Computed values

Formula  Space group  Case  observed  Theory  Remark  Result
W3MoS4O4  Cm  -  -  DFT (LDA)  -  hole mass (harmonic mean over directions) 0.515 m_e
Bi2Sb2Se3Te3  Cm  -  -  DFT-PBE  -  computed smallest direct gap 0.427 eV
Zn2SnGeN4  Pc  -  -  DFT-PBE  -  lattice constant a 5.393 Å; lattice constant b 5.713 Å; lattice constant c 8.549 Å
MgZr2TiBi2  Immm  (100)-oriented surface, film thickness 4.2 Å  -  DFT (LDA)  -  work function 3.47 eV
Mo  Im-3m  (110) surface, 8.9 Å film  -  DFT-r2SCAN  -  mean distance to the nearest neighbour 2.651 Å; distance between the film's outermost nuclei 6.510 Å; shortest distance between two atoms 2.651 Å
CdSiN2  R3m  substitutional oxygen impurity at the nitrogen site (4-fold site), 1 out of 14  -  MACE-MPA-0 (machine-learned potential)  -  substitution energy -4.01 eV
SnSiGe2O8  P-1  -  -  PBEsol0  -  computed band gap 3.62 eV
BiSbTe3  P2/m  2D sheet, layer count 2  -  PBE+D3(BJ)  -  ionization energy 4.80 eV
VO2  -  thin film exposing the (100) face, ~11 Å thick, outermost O replaced by Se  -  DFT (LDA)  -  work function 5.09 eV
Au2Ag7In3  Amm2  -  -  PET-MAD-S 1.6 (machine-learned potential)  -  formation energy 0.00 eV/atom
AgTaS3  Pnma  -  AgTaS3 (Cmc21): volume = 18.39 Å³/atom (diffraction)  PET-OMat-S+D3(BJ) (machine-learned potential)  -  volume 21.5 Å³/atom
AuIn4  Ccce  (110)-oriented surface, film thickness 5.7 Å  -  DFT-PBEsol  -  density of states within about 0.2 eV of the Fermi level 0.569 states/eV per atom
VCoNiSi3  R3m  neutral vanadium vacancy, 24-atom supercell  -  DFT-PBEsol  -  mean outward shift of the defect site's first shell of neighbours 0.044 Å; largest shift of a host atom 0.130 Å
Si2CGe  P3m1  (11-20)-oriented surface, film thickness 5.1 Å  -  DFT-PBEsol  -  work function 4.99 eV
Cu3Au-type TiZn3  -  (111)-oriented surface, film thickness 11.1 Å  -  DFT-PBEsol  -  density of states within about 0.2 eV of the Fermi level 0.822 states/eV per atom
Cs2HfS3  P2_1/m  -  -  DFT-PBEsol  -  volume 28.5 Å³/atom
PbMgSSe  R3m  (11-20)-oriented surface, film thickness 6.0 Å  -  optB88-vdW  doubtful: it includes the strain energy of another functional's geometry  surface energy 0.71 J/m2
YAl4N5  C2/m  (100)-oriented surface, film thickness 13.0 Å  -  DFT-PBEsol  -  electron affinity 5.10 eV
PbCdTe2  R-3m  -  -  PET-MAD-S 1.6 (machine-learned potential)  -  volume 31.5 Å³/atom
FeB-type TiSi  Pnma  -  -  CHGNet 0.3.0 (machine-learned potential)  -  volume 14.8 Å³/atom
Ga3N2P  P6_3mc  -  -  DFT-r2SCAN  -  density of states within about 0.4 eV of the Fermi level 0.050 states/eV per atom
face-centered cubic Pt  -  neutral interstitial platinum, relative to the pure elements, supercell of 27 atoms  -  DFT-PBEsol  doubtful: it includes the strain energy of another functional's geometry  formation energy 7.53 eV
ScRu  -  thin film exposing the (110) face, ~9 Å thick  -  PBE+SOC  doubtful: the average over energy may be far from the value at the Fermi level itself, and can even change the other way  density of states within about 0.2 eV of the Fermi level 0.954 states/eV per atom
InGa2Al2As5  Cm  neutral arsenic vacancy (next to 1 Al and 3 In), 30-atom supercell  -  DFT-PBEsol  -  mean outward shift of the defect site's first shell of neighbours -0.377 Å; largest shift of a host atom 0.599 Å
NbWTe4  P-6m2  neutral interstitial niobium, relative to the pure elements, supercell of 24 atoms  -  r2SCAN+rVV10  doubtful: it includes the strain energy of another functional's geometry  formation energy 1.16 eV
KO3Br  R3m  (11-20) surface, 9.1 Å film  -  DFT-PBE  -  surface energy 0.12 J/m2
InScZnO4  R3m  (11-20)-oriented surface, film thickness 6.8 Å  -  DFT-PBE  doubtful: it includes the strain energy of another functional's geometry  surface energy 1.10 J/m2
GeSi2N4  P2_1/m  (010)-oriented surface, film thickness 7.4 Å  -  DFT-HSE06  -  computed smallest direct gap 2.298 eV
NiSi2  Immm  substitutional arsenic impurity at the silicon site, biaxial ε_∥ = +2% on (110), doping level 1/16  -  DFT-PBEsol  -  lattice constant a 3.787 Å; lattice constant b 3.887 Å; lattice constant c 5.497 Å; mean distance from the doped site to its 4 nearest neighbours 2.415 Å; change in volume per atom 1.026 %
ordered Cs2Sb1.5P1.5  Cm  -  -  DFT-r2SCAN  -  computed band gap 0.72 eV
ordered Hf0.5Ti0.5C  R-3m  neutral nitrogen interstitial, relative to the pure elements, supercell of 28 atoms  -  DFT-PBE  -  formation energy 3.01 eV
ReTe2  Pa-3  -  -  optB88-vdW  doubtful  density of states within about 0.4 eV of the Fermi level 0.992 states/eV per atom